Computed values

CrPtTe2 [P-3m1], (11-20) surface, 8.3 Å film by DFT-PBEsol → electron work function 4.6 eV
TaB2, (11-20) film, about 9 Å thick by DFT-PBEsol → electron work function 4.8 eV
NiZnGa4 [#12], (100) slab, film 13.3 angstroms in thickness by DFT (LDA) → electron work function 4.5 eV
CdIn3 [#194], (0001) slab, film 5.4 angstroms in thickness by DFT-PBE → electron work function 4.0 eV
hexagonal nickel antimonide, (10-10) slab, film 3.4 angstroms in thickness by DFT-r2SCAN → electron work function 5.1 eV
MoReSe4 [#8], 2D slab, 1 layer thick by DFT (LDA) → electron work function 4.7 eV
Mg3Zn2O5 [C2/m], (100) surface, 12.9 Å film by DFT (LDA) → electron work function 5.1 eV
lutetium nickel borocarbide [#139], (100) slab, film 3.4 angstroms in thickness by DFT-PBEsol → electron work function 4.3 eV
GdPt3, (111)-oriented slab, thickness of about 9 Å, with substitution of the outermost Gd by Sc by DFT-PBEsol → electron work function 4.9 eV
Ti2CSi [#31], (100) slab, film 7.5 angstroms in thickness by r2SCAN+rVV10 → electron work function 3.8 eV
gold, (111) slab, film 18.8 angstroms in thickness by DFT-PBEsol → electron work function 5.3 eV; vs experiment: work function = 5.3 eV (single crystal, (111) face)
titanium [#191], (10-10) slab, film 9.0 angstroms in thickness by RPBE → electron work function 3.5 eV; vs experiment: Ti (P63/mmc): work function = 4.33 eV
CSi3 [#160], (11-20) slab, film 10.2 angstroms in thickness by DFT-r2SCAN → electron work function 4.9 eV
Co2GaAl [#123], (110) slab, film 10.1 angstroms in thickness by DFT-PBE → electron work function 4.9 eV
MoGeSi [I4mm], (100) surface, 6.6 Å film by DFT-PBEsol → electron work function 4.7 eV
γ-triphosphorus pentanitride, (100) slab, film 3.9 angstroms in thickness by DFT (LDA) → electron work function 5.3 eV
tin antimonide, (100)-oriented slab, ca. 15 Å thick by DFT-PBEsol → electron work function 4.3 eV
Hg2PBr [#160], 2D slab, 3 layers thick by PBE+D3(BJ) (remark: doubtful) → electron work function 3.9 eV
β-LiAl [Fd-3m], (110) surface, 11.2 Å film by DFT (LDA) → electron work function 4.2 eV
HfNi2GaAs [#107], (100) slab, film 3.8 angstroms in thickness by DFT-PBEsol → electron work function 4.0 eV
ZrTiSi2 [Pmn21], (100) surface, 3.7 Å film by DFT-PBEsol → electron work function 4.1 eV
hcp hafnium, (11-20) slab, film 9.6 angstroms in thickness by DFT-r2SCAN → electron work function 3.2 eV; vs experiment: Hf (hcp, P63/mmc): work function = 3.9 eV (photoemission)
Sc2SeTe2, Ge substitutional on Sc (Ge_Sc) (3-fold site) in a sheet, x_Ge = 25% by DFT-PBEsol (remark: doubtful) → electron work function 5.6 eV
MgAg [#166], (10-10) slab, film 5.2 angstroms in thickness by DFT-PBE → electron work function 3.4 eV